Task: estimate the r²SCAN result for KRbNa<sub>2</sub>Cd<sub>2</sub>Te<sub>4</sub> (C222, #21).
Answer: volumetric mass density 4.343 g/cm^3, average nearest-neighbor distance ⟨d<sub>NN</sub>⟩ 3.153 Å, cell length a 6.692 Å, b lattice parameter 15.47 Å, lattice parameter c 6.692 Å and mean separation ⟨d⟩ between rubidium and its 8 closest neighbors 3.948 Å

Task: estimate the r²SCAN-L result for Rh<sub>2</sub>Ni (Immm, #71) (remark: doubtful: it includes the strain energy of another functional's geometry).
Answer: formation energy 0.04 eV per atom

Task: estimate the SevenNet-l3i5 (machine-learned potential) result for Sr4As2O (I4mm).
Answer: formation energy -1.62 eV per atom

Q: What does r²SCAN give for LiAg<sub>2</sub>BiCl<sub>6</sub> (R3, #146)?
A: The theoretical electronic band gap is 3.42 eV.

Q: What does B1WC give for Na<sub>3</sub>TeF (Pm-3m, #221) (under 4 GPa)?
A: The theoretical electronic band gap is 3.76 eV.

Task: estimate the r²SCAN result for AlNiCu2 (Pmm2) (on the lattice of IrNiCu2).
Answer: ρ(300 K) 6.7 μΩ cm

Task: estimate the PET-OMAD-S (machine-learned potential) result for La<sub>3</sub>In<sub>2</sub>Ga (P-3m1, #164) (remark: without LO-TO splitting).
Answer: highest optical phonon frequency at Γ 130 1/cm

Q: What does GGA-PBEsol give for InGa<sub>2</sub>AsSb<sub>2</sub> (P3m1, #156) (-3.6% isotropic strain within the (0001) plane)?
A: The cell volume per atom is 27.2 Å3/atom.

Task: estimate the GGA-PBEsol result for Ga<sub>3</sub>BP<sub>3</sub>Sb (Amm2, #38) (remark: doubtful).
Answer: effective mass of electrons 0.26 m_0

Q: What does SevenNet-0+D3(BJ) (machine-learned potential) give for In<sub>2</sub>Ga<sub>2</sub>Se<sub>2</sub>STe (Cm, #8)?
A: The bulk modulus is 28 GPa.

Task: estimate the TM result for Na2Mg2Si2O7 (P-31m) (remark: doubtful).
Answer: hole effective mass (harmonic mean over directions) 1.659 m_0

Q: What does evGW0@r²SCAN give for KMg<sub>4</sub>Sb<sub>3</sub> (R-3m, #166)?
A: The theoretical electronic band gap is 1.50 eV.

Task: estimate the GGA-PBEsol result for LiCuIn<sub>2</sub>Se<sub>4</sub> (I-42m, #121).
Answer: polycrystalline shear modulus in the Voigt-Reuss-Hill approximation 18.12 GPa, polycrystalline Young's modulus (Hill) 48.15 GPa, elastic stiffness constant C<sub>11</sub> 62.80 GPa, elastic stiffness constant C<sub>12</sub> 40.78 GPa, elastic stiffness constant C<sub>13</sub> 38.94 GPa and elastic stiffness constant C<sub>33</sub> 58.14 GPa

Task: estimate the r²SCAN+D4 result for B4PAsSb2 (Pmm2) (at 6 GPa).
Answer: cell volume per atom 14.5 Å3/atom

Q: What does HSE06 give for Nb<sub>2</sub>VAlN<sub>2</sub> (Imm2, #44)?
A: The theoretical electronic band gap is 0.00 eV.

Experimentally, unstrained Gd2O3 (Ia-3) has a volume of 15.70 Å³/atom (diffraction).
Task: estimate the rigid-ion Morse (force field) result for hexagonal gadolinium(III) oxide (-1.2% isotropic strain within the (10-10) plane).
Answer: cell volume per atom 14.9 Å3/atom

Task: estimate the GGA-PBEsol result for InGa<sub>2</sub>Al<sub>3</sub>Sb<sub>6</sub> (P3m1, #156) (-1% isotropic strain within the (11-20) plane).
Answer: cell volume per atom 29.4 Å3/atom

Q: What does r²SCAN give for Hf3Nb5Ru4 (I4/mmm)?
A: The theoretical electronic band gap is 0.00 eV.

Q: What does HSE06 give for In4AsPBi2 (I-4) (+1.5% biaxial strain in the (001) plane)?
A: The theoretical electronic band gap is 0.00 eV.

Q: What does LDA+SOC give for ScZnIn (F-43m, #216)?
A: The density of electronic states g(E) within roughly 0.2 eV on either side of the Fermi level is 0.246 states/eV per atom and the mean magnitude of the group velocity on the Fermi surface is 3.611 10⁵ m/s.

Q: What does GGA-PBEsol give for In<sub>3</sub>GaSbAs<sub>3</sub> (Amm2, #38)?
A: The cell volume per atom is 28.3 Å3/atom.

Experiment gives Co2B (I4/mcm) an ordered moment of 0.81 μB (single crystal, for Co, magnetometry).
Q: What does PBEsol+SOC give for dicobalt boride (I4/mcm, #140)?
A: The density of electronic states g(E) within roughly 0.4 eV on either side of the Fermi level is 1.061 states/eV per atom, the highest spin magnetic moment among all atomic sites is 0.993 μB and the largest single-atom μ<sub>orb</sub> (magnitude) is 0.036 μB.

Q: What does r²SCAN give for MgZrIrIn (F-43m, #216) (ε_[110] = +1.5%, uniaxial)?
A: The static dielectric constant κ is 36.2.

Q: What does r²SCAN+SOC give for Ta<sub>3</sub>Mo<sub>3</sub>Al<sub>2</sub>C<sub>4</sub> (P-3m1, #164)?
A: The cell volume per atom is 12.8 Å3/atom.

Experiment gives unstrained WO3 (phase not stated) a band gap of 2.8 eV (indirect, approximate).
Task: estimate the HSE06 result for orthorhombic tungstic oxide (Pbcn, #60) (ε_[100] = +1%, uniaxial).
Answer: theoretical electronic band gap 2.85 eV

Q: What does HSE06 give for CoIr<sub>5</sub> (P4/mmm, #123)?
A: The lowest zone-centre optic mode frequency (negative when imaginary) is 77.05 1/cm.

Q: What does HSE06 give for CsH<sub>2</sub>N (Cm, #8)?
A: The theoretical minimum direct band gap is 3.166 eV.

Task: estimate the PET-OMAD-S (machine-learned potential) result for Sc<sub>6</sub>AlN<sub>7</sub> (Immm, #71).
Answer: formation energy -1.95 eV per atom

Experimentally, GaSe (phase not stated) has a formation enthalpy of -146.4 kJ/mol (298 K).
Q: What does HSE06+D3(BJ) give for gamma-GaSe (R3m) (remark: doubtful: it includes the strain energy of another functional's geometry)?
A: The formation energy is -0.67 eV per atom.

Task: estimate the GGA-PBEsol result for Ba3Ti2S6 (I4/mmm) (-0.5% biaxial strain in the (001) plane).
Answer: density of electronic states g(E) within roughly 0.4 eV on either side of the Fermi level 0.618 states/eV per atom, highest spin magnetic moment among all atomic sites 0.000 μB, ΔE vs. the undeformed cell 0.614 meV per atom, mean biaxial stress (tension positive) -0.759 GPa and spin polarization P close to the Fermi level 3.85 %

Q: What does HSE06 give for monoclinic AgSeO3 (P2_1/m, monoclinic) (fixed AgTeO3 cell)?
A: The theoretical minimum direct band gap is 2.377 eV.

Q: What does MACE-MPA-0 (machine-learned potential) give for BaSr<sub>3</sub>Hf<sub>4</sub>O<sub>12</sub> (P4/mmm, #123)?
A: The lowest zone-centre optic mode frequency (negative when imaginary) is -29.97 1/cm.